Simulation summary

## monoclinic BiVO2(SeO3)2 in P21/c, no. 14
optB88-vdW results
a: 6.820 Å
length of lattice vector b: 7.185 Å
lattice parameter c: 27.276 Å
β angle: 90.38 deg

## cubic dysprosium sesquioxide
HSE06+D3 results
atomic volume: 14.5 Å³/atom
measured: volume 15.01 Å³/atom (diffraction)

## YAg2 in I4/mmm
MACE-MPA-0 (a learned potential that was trained on PBE), at its own relaxed structure and not DFT's results
atomic volume: 21.8 Å³/atom

## cubic zirconium tungstate in P213, no. 198
r²SCANh results
atomic volume: 17.6 Å³/atom
measured: volume 17.44 Å³/atom (diffraction)

## half-Heusler zirconium nickel stannide in F-43m, no. 216
vdW-DF2 results
formation energy from the elements: -0.57 eV atom⁻¹

## cubic BaZrO3 in Pm-3m
PBE results
remark: without LO-TO splitting
top zone-centre optical mode: 471 1/cm
measured: highest zone-centre phonon 516 cm⁻¹ (cubic perovskite, single crystal, infrared reflectivity with Kramers-Kronig analysis)

## CdI2-type nickel ditelluride
revPBE+D3 results
remark: D3 may have made this false
atomic volume: 21.2 Å³/atom
measured: volume 22.94 Å³/atom (diffraction)

## antifluorite dilithium selenide
r²SCAN0 results
calculated band-gap energy: 4.78 eV